DFT results

According to B3PW91, stannite-type Cu2ZnGeSe4 has a calculated band gap of 1.1 eV. Experiment gives Cu2ZnGeSe4 (phase not stated) a band gap of 1.6 eV (direct).
According to r²SCAN, Y2ScCuAg2O6 in C2, no. 5 has a volume of 15 Å³ per atom.
According to HSE06, MgP in P-6m2, no. 187 has a calculated band gap of 0.0 eV.
According to GGA-PBEsol, RhPt2Zn in Cmmm, no. 65 (ε_biax = -4.5% in the (001) plane, all other strains zero) (remark: without LO-TO splitting) has a top optical phonon of 295 cm⁻¹.
According to SevenNet-0 (machine-learned potential), InGa3P3Sb in R3m (+1% biaxial strain in the (0001) plane) has an energy relative to the unstrained cell of 1.450 meV/atom and a mean in-plane stress, positive in tension of 0.942 GPa.
At the PET-OMat-S (machine-learned potential) level, LaCoSb2 in P4/nmm, no. 129 shows a lowest optical phonon at the zone centre (negative if imaginary) of 56.82 cm⁻¹.
According to HSE06, Hf2AlC in R3m, no. 160 has a volume of 17 Å³ per atom.
At the r²SCAN level, Zr2S in P-3m1 shows a resistivity times mean free path, ρλ (in the basal plane) of 35.12 10⁻¹⁶ Ω m² and a resistivity times mean free path, ρλ (along c) of 19.35 10⁻¹⁶ Ω m².
According to r²SCAN+D3(BJ), chalcopyrite MgGeP2 has a volume of 22 Å³ per atom.
According to LAK, Al5PSb4 in R3m (at 1.5 GPa) has a volume of 28 Å³ per atom.
At the r²SCAN level, Ag2CdSnSTe3 in Cm, no. 8 (uniaxial [010] strain of -2%) shows a longest distance from S to its first shell of neighbours of 2.598 Å and a mean transverse strain of 0.707 %.
At the r²SCAN level, Sn7C in P-43m shows a volume of 30 Å³ per atom.
According to r²SCAN, Zn2Hg4Se5Te in P3m1 (+3% biaxial strain in the (10-10) plane, other dimensions held) (remark: without LO-TO splitting) has a top optical phonon of 198 cm⁻¹.
At the r²SCAN+SOC level, Pt2Te in P63/mmc shows a density of states within about 0.2 eV of the Fermi level of 0.476 states/eV per atom.
At the HSE06 level, LiRuAs2O6 in R3 (remark: not the ground state; doubtful) shows a mean electron mass of 1.70 electron masses.
At the r²SCAN level, o-HfO2 in Pca2_1, no. 29 (uniaxial [100] strain of +0.5%) shows an energy relative to the unstrained cell of 0.280 meV/atom and a uniaxial stress, positive in tension of 1.601 GPa.
According to GGA-PBEsol, Ruddlesden-Popper Ba2SnO4 in I4/mmm, no. 139 (uniaxial [110] strain of -1%) (remark: without LO-TO splitting) has a top optical phonon of 618 cm⁻¹.
At the CHGNet 0.3.0 (machine-learned potential) level, Ba2RuZnO6 in Fm-3m, no. 225 (uniaxial [111] strain of -1%) (remark: not the ground state) shows an energy relative to the unstrained cell of 0.513 meV/atom and a uniaxial stress, positive in tension of -1.286 GPa.
According to HISS, PbCdBr2I2 in C2/m (+3.38% shear strain between [010] and [001]) has a calculated band gap of 3.8 eV.
According to optB88-vdW, Mg2CdSe3 in Cmc2_1, no. 36 has an energy of formation of -1.1 eV per atom.
At the r²SCAN level, MgInBr2Cl in P4/mmm (remark: doubtful: the cell and its end members may not have kept one structure) shows an energy of mixing from MgInCl3 and MgInBr3 in the Pm-3m structure of -4.103 meV/atom.
At the r²SCAN+D3(BJ) level, BiSbOS2 in P4/nmm, no. 129 (ε_biax = +3% in the (001) plane, all other strains zero) shows a mean distance to the nearest neighbour of 2.469 Å, a shortest distance from O to its first shell of neighbours of 2.355 Å and a longest distance from O to its first shell of neighbours of 2.355 Å.
According to HSE12s+SOC, TaWNb2C4 in Pmm2, no. 25 has a density of states within about 0.2 eV of the Fermi level of 0.486 states/eV per atom.
According to r²SCAN+D3(BJ), CSe2 in R-3c, no. 167 has a volume of 29 Å³ per atom.
At the PET-MAD-S 1.6+D3(BJ) (machine-learned potential) level, As2OSeS in P1, no. 1 (-0.8% isotropic strain within the (010) plane) shows a volume of 21 Å³ per atom.
At the GGA-PBEsol level, Mn3HgTe4 in P1, no. 1 (+3% strain along the [010] axis, no transverse cell relaxation) shows a calculated band gap of 0.8 eV.
At the GGA-PBEsol level, ScIn2N3 in P-3m1 shows a bulk modulus of 191 GPa.
According to WC, Cd2SeTe in I-42d (at 1.5 GPa) has a calculated band gap of 0.6 eV.
According to optB88-vdW, Ba2SeH2 in P-3m1, no. 164 has an energy of formation of -1.4 eV per atom.
According to GGA-PBEsol, Zr2TiSb in P4/mmm, no. 123 has a calculated band gap of 0.0 eV.
At the optB88-vdW level, MoIr in P4/mmm, no. 123 shows a volume of 15 Å³ per atom. Measurements on MoIr (Pmma) find a volume of 14.64 Å³/atom (diffraction).
At the MACE-MPA-0 (machine-learned potential) level, La3RuZn2 in P4/mmm (-1.6% biaxial strain in the (001) plane) (remark: without LO-TO splitting) shows a top optical phonon of 110 cm⁻¹.